r2SCAN meta-GGA predicts that SrAu2Cd in R-3m has a volume of 25.0 Å³/atom.
DFT (PBEsol) predicts that InScAu2Si2 in P-6m2 has a bulk elastic modulus of 108 GPa.
r²SCAN50 gives trigonal In4Ga2P3As3 in P3m1 (under an applied pressure of 4 GPa) a calculated direct gap Eg,dir of 3.325 eV.
r²SCAN-L gives beta1-trinickel silicide (uniaxial strain ∥ [110]: +1%) a density of electronic states g(E) within roughly 0.2 eV on either side of the Fermi level of 0.583 states/eV per atom, an average vF of 1.488 10⁵ m/s, a ΔE vs. the undeformed cell of 0.870 meV atom⁻¹ and a longitudinal stress in uniaxial tension (+) or compression (−) of 2.783 GPa.
HSE06 hybrid DFT gives Cu2CdSnSeTe3 in Cm (-3% uniaxial strain along [010]) (remark: doubtful) a calculated energy band gap of 0.65 eV.
DFT (PBEsol) gives rhombohedral LuAl3O6 in R3 a volume of 9.5 Å³/atom.
B3PW91 gives monoclinic ordered Hf0.5Zr0.5S1.5Se0.5 in Cm a calculated energy band gap of 1.94 eV.
DFT (PBEsol) gives YAlSn in P-6m2 a bulk elastic modulus of 71 GPa.
optB86b-vdW gives rhombohedral indium monotelluride in R3m a calculated energy band gap of 0.15 eV. As measured, InTe (tetragonal TlSe-type, I4/mcm) has a band gap of 0.4 eV (77 K, scanning tunnelling spectroscopy).
WC gives monoclinic Cu2HgSiSTe2Se in Cm ([001], [010] shear strain component = +1.2%) a ΔE vs. the undeformed cell of 0.263 meV atom⁻¹ and a shear stress of 0.282 GPa.
HSE06+D3 gives trigonal Ca2Al2Se5 in P-3m1 a volume of 26.0 Å³/atom.
r2SCAN meta-GGA gives hexagonal molybdenum dinitride in P-6m2 (under an applied pressure of 2.5 GPa) (remark: without LO-TO splitting) a highest optical phonon frequency at Γ of 1100 1/cm.
r2SCAN meta-GGA predicts that Ba4HfSnO8 in Cmmm has a formation enthalpy of -3.09 eV per atom.
rev-vdW-DF2 predicts that AuGaSe2 in P1 has a hole effective mass mh* harmonically averaged over directions of 0.660 m_0.
HSE06 hybrid DFT predicts that Zr4AlC2As in P-6m2 has a calculated energy band gap of 0.00 eV.
r2SCAN meta-GGA gives cubic Rb2SeF6 in Fm-3m (remark: without LO-TO splitting) a highest optical phonon frequency at Γ of 529 1/cm.